Calculated properties

Compound, Symmetry, System, Functional, Work function [eV], experimental value
CoOs₂P₆, P-1, "(001) slab, treated as non-magnetic", DFT-r2SCAN, 5.25, -
Co₇Ni₈Ga, P4/mmm, (221) slab, DFT-r2SCAN, 4.95, -
Zr₃CuAu₅, I4mm, (110) slab, DFT-r2SCAN, 4.35, -
HfTi3, P63/mmc, (10-10) surface, DFT-r2SCAN, 3.85, -
Ti₂VMo₂C₄, P-3m1, (10-13) slab, DFT-PBEsol, 4.20, -
Zr₃RhIr₂In₃, P-62m, (10-10) slab, DFT-r2SCAN, 4.09, -
Mg₂Ir₃Sb, P-3m1, (10-12) slab, DFT-r2SCAN, 4.47, -
Ta₂MoFe, Fm-3m, (211) slab, DFT-r2SCAN, 3.99, -
Mo2MnB2, P4/mbm, (210) surface, DFT-r2SCAN, 4.56, -
Pt2ZnGa2, P-3m1, (01-11) surface, DFT-r2SCAN, 4.56, -
Pt₃B₂, R-3c, (11-23) slab, DFT-r2SCAN, 5.48, -
C40 tantalum disilicide, P6₂22, (10-13) slab, r2SCAN+rVV10, 4.78, TaSi2 (P6222): work function 4.71 eV (298 K)
Co2MnSn, Fm-3m, (110) surface, DFT-r2SCAN, 4.48, -
SrPt2Si, R-3m, (10-14) surface, DFT-r2SCAN, 3.86, -
ZnAl6Si2, C2/m, (010) surface, r2SCAN+rVV10, 4.33, -
Ni₂Al₅Te₂, P-3m1, "(0001) slab, treated as non-magnetic", r2SCAN+rVV10, 3.62, -
Ti₃InO, Cmcm, (011) slab, DFT-r2SCAN, 3.80, -
Zr2ReCN, P4/nmm, (001) surface, DFT-PBEsol, 2.03, -
Ca3AlN, Pm-3m, (111) surface, DFT-r2SCAN, 3.30, -
Ta5Nb2, P6/mmm, (21-30) surface, DFT-r2SCAN, 3.75, -
Sr₂CaGa₈, Immm, (110) slab, DFT-r2SCAN, 3.56, -
Rh₂InP, Pmmn, (001) slab, DFT-r2SCAN, 3.78, -
A7 phosphorus, -, (0001) slab, r2SCAN+D4, 4.52, "P (orthorhombic black phosphorus, Cmce): work function 4.11 eV (UPS)"
Na₄ScAs, P4/nmm, (110) slab, DFT-r2SCAN, 2.89, -
Ba₂ZrNbO₆, Fm-3m, (110) slab, DFT-r2SCAN, 2.50, -
SrRh₂Si₂, I4/mmm, (105) slab, DFT-r2SCAN, 2.98, -
Mg₂B₂N, R-3m, (01-15) slab, DFT-r2SCAN, 3.88, -
Ti₃Ru₂OsP₃, Pnma, (120) slab, r2SCAN+rVV10, 4.24, -
Pd3Pb2Sb, P63/mmc, (10-10) surface, DFT-r2SCAN, 4.24, -
Fe₅SiB₂, I4/mcm, (001) slab, DFT-r2SCAN, 4.69, -
CrSi2-type WAl2, P6222, (0001) surface, DFT-r2SCAN, 4.42, -
CsIn2SbAs, Pmmn, (102) surface, r2SCAN+rVV10, 3.73, -